{"formula": "tetragonal SrAg2Ge2", "sg": "I4/mmm", "xc": "optB88-vdW", "volume per atom [Å³ per atom]": 22.6, "experiment": "volume 21.49 Å³/atom (diffraction)"}
{"formula": "rock-salt LaSb", "sg": "Fm-3m", "case": "+1% biaxial strain in the (001) plane", "xc": "revPBE+D3(BJ)-ATM", "elastic strain energy [meV atom⁻¹]": 3.207, "avg. in-plane stress (+ = tension) [GPa]": 1.484}